First-principles data

compound & symmetry & case & functional & remark & result & experimental value \\
\hline
Ru$_2$Sm$_3$Ge$_4$ & C2/m & - & DFT (r2SCAN) & - & volume 20.6 Å³ per atom & volume = 20.09 Å³/atom (diffraction) \\
BeZnSi$_2$N$_4$ & I$\bar{4}$ & - & DFT (r2SCAN) & - & shear modulus 151 GPa; Young's modulus 370 GPa & - \\
ZnPdBa & P6$_3$/mmc & - & DFT (LDA) & - & net magnetic moment 0.00 μB per atom & - \\
MoSc$_3$N$_4$ & I$\bar{4}$3m & - & r²SCAN, for one domain at 0 K & - & size of the longitudinal piezoelectric coefficient d along c 0.0 pC/N & - \\
Mn$_3$Ni$_2$O$_8$ & R$\bar{3}$m & (0001) surface & r²SCAN+U & - & surface energy 0.86 J/m² & - \\
W$_{13}$Ta$_3$ & Pm$\bar{3}$m & (110) surface, slab: large & DFT (r2SCAN) & - & adsorption energy of F by r2SCAN -1.539 eV & - \\
BeHg$_3$Mg$_8$S$_{12}$ & P1 & - & r²SCANh & - & formation energy -1.26 eV per atom & - \\
monoclinic wolframite scandium orthoniobate & - & - & r²SCAN+rVV10, without spin-orbit coupling, over all directions & - & mean electron effective mass 2.31 electron masses & - \\
Zr4Co & I4/mmm & - & DFT (r2SCAN) & - & bulk modulus 101 GPa & - \\
Er2Co3Si5 & C2/c & - & DFT (r2SCAN) & 4f moments left out; the magnetic order is undecided & largest atomic moment 0.56 μB; magnetisation 0.05 T; size of the spin polarisation at Fermi level 2 % & - \\
ordered Mg$_2$In$_{2.5}$Ga$_{0.5}$ & P$\bar{1}$ & (122) surface & DFT (r2SCAN) & - & surface energy 0.49 J/m² & - \\
Ti7NbN8 & Fm-3m & (100) surface & DFT (r2SCAN) & - & adsorption energy of whole NH3 in r2SCAN -0.90 eV & - \\
tetragonal strontium magnesium tungstate & - & (110) surface & DFT (r2SCAN) & with the H2O split & adsorption energy of H2O on a metal or metalloid ion -1.79 eV & - \\
AlCu$_2$BSe$_4$ & I$\bar{4}$ & (101) surface & band alignment (HSE06, as a correction to r²SCAN+rVV10) & - & margin for making hydrogen at pH 7 by HSE06 0.91 eV; margin for making oxygen at pH 7 by HSE06 0.50 eV; limiting margin for splitting neutral water by HSE06 at the most stable face 0.50 eV & - \\
V$_2$La$_3$N$_6$ & I4/mmm & - & DFT (r2SCAN) & - & density 6.58 g/cm³; energy above competing phases -140 meV/atom; cohesive energy 6.07 eV/atom; states at Fermi level 0.25 per eV per atom & - \\
AlZr$_2$Ge & P2$_1$/m & - & DFT (r2SCAN) & −0.97 eV and −0.93 eV on other faces & adsorption energy of H by r2SCAN -0.56 eV & - \\